DFT (r2SCAN) gives HfZr3O8 (space group C222) a volume per atom of 14.2 Å^3/atom. HSEsol gives Cd2 Ga3 V1 Zn1 (space group C2/m, no. 12) a volume per atom of 17.2 Å^3/atom. SevenNet-l3i5 (machine-learned potential) gives fluorite PaO<sub>2</sub> a volume per atom of 13.6 Å^3/atom. As measured, PaO2 (Fm-3m) has a volume of 13.90 Å³/atom (diffraction). hybrid DFT (HSE06) predicts that Cl3 K1 (space group P-1, no. 2) has a volume per atom of 34.5 Å^3/atom. DFT (r2SCAN) gives Co1 Fe4 Ga1 (space group P4/mmm, no. 123) a volume per atom of 11.9 Å^3/atom. PET-OMat-S (machine-learned potential) predicts that Ag7 Au2 (space group C2/m, no. 12) has a volume per atom of 17.8 Å^3/atom. SOGGA11 predicts that Al3 Rh1 (space group Cmcm, no. 63) has a volume per atom of 15.5 Å^3/atom. MEAM (force field) predicts that Co1 Fe4 Mn2 (space group C2, no. 5) has a volume per atom of 11.8 Å^3/atom. rev-vdW-DF2 predicts that Pt1 S2 Se4 Ta2 (space group C2/m, no. 12) has a volume per atom of 21.1 Å^3/atom. r2SCAN+D3(BJ) gives Nb1 S3 Se1 W1 (space group P2<sub>1</sub>/m, no. 11) a volume per atom of 19.4 Å^3/atom. DFT-PBEsol predicts that Ba1 Cu1 Ni1 P4 (space group I-4m2, no. 119) has a volume per atom of 17.7 Å^3/atom. DFT-PBEsol gives Co3 Si1 (space group Pm-3m, no. 221) a volume per atom of 10.1 Å^3/atom.